- Sr2PtNi3Ge4 in P-4m2, neutral Sr interstitial, 30-atom cell: r2SCAN+SOC density of states within about 0.4 eV of the Fermi level 0.444 states/eV per atom
- intermetallic Pd2PtSn2 in Cmc21, no. 36, (100) surface, 4.3 Å film: HSE06 work function 4.6 eV
- intermetallic Al2Fe25 in R-3m, no. 166, far pair: HSE12s density of states within about 0.4 eV of the Fermi level 0.440 states/eV per atom, spin polarisation near the Fermi level -65.84 %, net spin moment of the cell 76.69 μB, largest spin moment on one atom 3.285 μB
- lanthanum platinum germanide LaPtGe2 in Cmcm, no. 63, (001) surface, 11.0 Å film: SG4 density of states within about 0.2 eV of the Fermi level 0.565 states/eV per atom
- TbRu2P2 in I4/mmm, (100) surface, 4.0 Å film: PBEsol+DMFT largest lasting moment of a d shell in the paramagnet 0.118 μB, largest instantaneous moment of a d shell 1.457 μB, mass enhancement of the quasiparticles 1.125
- zirconium titanium vanadium carbide ZrTi2V3C6 in P-1, no. 2, neutral Va_C (next to 2 Ti, 3 V and 1 Zr), 24-atom cell: HSE06 density of states within about 0.4 eV of the Fermi level 0.314 states/eV per atom
- intermetallic RuCu3Al8 in C222, no. 21, neutral Va_Cu (site 3 of 3), 36-atom cell: PBEsol density of states within about 0.4 eV of the Fermi level 0.423 states/eV per atom
- La2PdO2 in I4/mmm, (101) surface, 11.3 Å film: HSE06 (remark: doubtful: the gap is so narrow that the bands may be crossed or inverted) calculated band gap 0.0 eV
- HfGe2 (hafnium digermanide) in Cmcm, no. 63: r2SCAN+D3(BJ) volume 18 Å³/atom; vs measured: volume = 18.03 Å³/atom (diffraction)
- intermetallic Co3GaAl2 in P4/mmm, no. 123, Pb_Ga, 1 in 4: MACE-MPA-0 (machine-learned potential) substitution energy 2.9 eV
- intermetallic IrCo2NiGa4 in R-3m, no. 166: PBEsol energy of formation -0.3 eV/atom
- yttrium gallium aluminum nitride YGa6AlN8 in P-42m, no. 111, neutral Al_i, 32-atom cell, from the pure elements: r2SCAN defect formation energy 4.0 eV
- intermetallic Pt2Au2Mg3Ag in R-3m, no. 166: r2SCAN energy of formation -0.4 eV/atom
- lithium lanthanum iron oxide LiLa2FeO6 in R-3, no. 148: r2SCANh (remark: not the ground state) calculated widest gap near the Fermi level 2.169 eV, calculated gap between filled and empty levels 2.169 eV, largest spin moment on one atom 2.709 μB
- silver cadmium gallium telluride AgCd2GaTe4 in I-42m, no. 121, Ge_Ga, 1 in 4: PBEsol substitution energy 1.2 eV
- intermetallic YAu2Al3 in P6/mmm, no. 191, Zn_Al, 1 in 18: HSE06 density of states within about 0.4 eV of the Fermi level 0.229 states/eV per atom